Formula  Space group  System  Functional  Remark  Highest phonon wavenumber at q = 0 (without LO–TO splitting) [cm⁻¹]  observed
HfNb7N8  Pmmm  -  PET-OMAD-S (machine-learned potential)  without LO-TO splitting  617  -
orthorhombic SiSe2  -  biaxial ε∥ = -0.75%, (001) plane  CHGNet 0.3.0+D3(BJ) (machine-learned potential)  without LO-TO splitting  433  unstrained SiSe2 (bulk chain structure of edge-sharing tetrahedra, Ibam): highest zone-centre phonon 515 cm⁻¹ (Raman)